Calculated properties

hybrid DFT (HSE06) gives Li on the Be site (Li_Be) in BeSrF₄ [P2₁/c] (substitution level 1/8) a lattice parameter a of 5.478 Å, a lattice parameter b of 8.293 Å, a lattice parameter c of 8.547 Å, an average bond length at the dopant site (4 nearest neighbors) of 1.829 Å and a change in average atomic volume of 1.554 %.
DFT (r2SCAN) gives MoMnFeGa [F-43m] a lattice parameter a of 5.816 Å.
DFT (r2SCAN) predicts that P on the Bi site (P_Bi) in BiNiLa [P6₃/mmc] (substitution level 1/12) has a lattice parameter a of 4.477 Å, a lattice parameter c of 17.04 Å, an average bond length at the dopant site (3 nearest neighbors) of 2.257 Å and a change in average atomic volume of -1.684 %.
DFT (PBEsol) gives Fe substituting for Sn in Mn2CoSn [F-43m] (12.5% Fe) (remark: doubtful) a lattice parameter a of 5.880 Å, an average bond length at the dopant site (8 nearest neighbors) of 2.384 Å and a change in average atomic volume of -1.883 %.
DFT (r2SCAN) predicts that TaSc₆O₁₂ [R3̄] has a lattice parameter a of 9.285 Å, a lattice parameter c of 8.726 Å, a density of 4.914 g/cm^3, a mean distance to the closest neighbouring atom of 2.022 Å and a shortest interatomic distance of 1.983 Å.
DFT (r2SCAN) predicts that Cd substituting for Mg in MgLa2CBi [P4/mmm] (1 in 6) has a lattice parameter a of 5.348 Å, a lattice parameter c of 4.462 Å, an average bond length at the dopant site (2 nearest neighbors) of 2.301 Å and a change in average atomic volume of 0.097 %.
DFT (r2SCAN) gives SnPbMgSe₃ [P3m1] a lattice parameter a of 4.163 Å and a lattice parameter c of 10.34 Å.
DFT (r2SCAN) gives In6GaP7 [Imm2] a lattice parameter a of 4.127 Å, a lattice parameter b of 28.93 Å and a lattice parameter c of 5.841 Å.
DFT (r2SCAN) gives P substituting for S (site 1 of 3) in Cu2GeS3 [Fdd2] (1 in 12) a lattice parameter a of 7.462 Å, a lattice parameter b of 22.48 Å, a lattice parameter c of 10.47 Å, an average bond length at the dopant site (4 nearest neighbors) of 2.218 Å and a change in average atomic volume of 0.181 %.
DFT (r2SCAN) predicts that Ge on the In site (Ge_In) (site 2 of 4) in ordered InAs₀.₅Sb₀.₅ [P1] (substitution level 1/16) has a lattice parameter a of 4.460 Å, a lattice parameter b of 7.746 Å, a lattice parameter c of 7.773 Å and an average bond length at the dopant site (4 nearest neighbors) of 2.658 Å.
hybrid DFT (HSE06) predicts that Sn on the B site (Sn_B) in Be₂BO₃F [R3̄c] (substitution level 1/6) has a lattice parameter a of 4.483 Å, a lattice parameter c of 24.96 Å, an average bond length at the dopant site (3 nearest neighbors) of 1.947 Å and a change in average atomic volume of 2.075 %.
DFT (r2SCAN) predicts that W on the Ti site (W_Ti) (next to 1 Rh and 12 Ti) in RhTi₅ [P4/mmm] (substitution level 1/20) has a lattice parameter a of 3.054 Å, a lattice parameter c of 10.42 Å, an average bond length at the dopant site (13 nearest neighbors) of 2.897 Å and a change in average atomic volume of -0.829 %.
DFT (r2SCAN) predicts that Au₃Pd₂La₃ [Cmcm] has a lattice parameter a of 4.214 Å, a lattice parameter b of 10.68 Å, a lattice parameter c of 17.12 Å, a density of 10.52 g/cm^3, a mean distance to the closest neighbouring atom of 2.869 Å and a shortest interatomic distance of 2.762 Å.
DFT (r2SCAN) gives Co on the Cu site (Co_Cu) (site 2 of 2) in Cu₃SiTe₄ [I4̄2m] (substitution level 1/12) a lattice parameter a of 5.889 Å, a lattice parameter c of 11.86 Å, an average bond length at the dopant site (4 nearest neighbors) of 2.556 Å and a change in average atomic volume of 0.290 %.
DFT (r2SCAN) predicts that S substituting for O (site 2 of 2) in 9R-BaRuO3 [R-3m] (1 in 18) has a lattice parameter a of 5.797 Å, a lattice parameter c of 21.80 Å, an average bond length at the dopant site (2 nearest neighbors) of 2.319 Å and a change in average atomic volume of 3.222 %.
DFT (r2SCAN) predicts that Al₈Mo₃ [C2/m] has a lattice parameter a of 9.174 Å, a lattice parameter b of 3.633 Å and a lattice parameter c of 10.03 Å.
When Mo3Zn2O8 (P63mc) is measured, a = 5.759, c = 9.903 Å (diffraction). DFT (r2SCAN) predicts that Mo₃Zn₂O₈ [P6₃mc] (remark: doubtful: this method may have relaxed the cell to another structure than the given one) has a lattice parameter a of 5.745 Å and a lattice parameter c of 10.42 Å.
DFT (r2SCAN) predicts that Ti3In [I4/mmm] has a lattice parameter a of 4.053 Å, a lattice parameter c of 8.779 Å, a density of 5.951 g/cm^3, a mean distance to the closest neighbouring atom of 2.866 Å and a shortest interatomic distance of 2.866 Å.
In the lab, Na (Im-3m) shows a = 4.25 Å. DFT (r2SCAN) predicts that bcc Na has a lattice parameter a of 4.225 Å.
DFT (r2SCAN) gives Ag on the Ge site (Ag_Ge) (site 2 of 2) in Pd₂Ge [P31m] (substitution level 1/9) a lattice parameter a of 6.720 Å, a lattice parameter c of 3.502 Å, an average bond length at the dopant site (9 nearest neighbors) of 2.772 Å and a change in average atomic volume of 1.132 %.
DFT (r2SCAN) gives S on the N site (S_N) in Zn₃Ti₃N [Fd3̄m] (substitution level 1/4) a lattice parameter a of 11.55 Å, an average bond length at the dopant site (6 nearest neighbors) of 2.330 Å and a change in average atomic volume of 4.003 %.
hybrid DFT (HSE06) predicts that Mg₂CaP₂O₈ [P3̄] has a lattice parameter a of 5.157 Å, a lattice parameter c of 7.606 Å, a density of 2.641 g/cm^3, a mean distance to the closest neighbouring atom of 1.653 Å and a shortest interatomic distance of 1.505 Å.
r2SCAN+D3(BJ) predicts that Hf2ZrTaSe8 [Pm] has a lattice parameter a of 6.199 Å, a lattice parameter b of 3.679 Å, a lattice parameter c of 12.78 Å, a density of 7.187 g/cm^3, a mean distance to the closest neighbouring atom of 2.632 Å and a β angle of the conventional unit cell of 90.06 degrees.
r2SCAN+rVV10 predicts that Ta substituting for In in Bi2Te3-type In2Te3 [R-3m] (12.5% Ta) has a lattice parameter a of 4.251 Å, a lattice parameter c of 29.93 Å, an average bond length at the dopant site (6 nearest neighbors) of 2.834 Å and a change in average atomic volume of 1.311 %.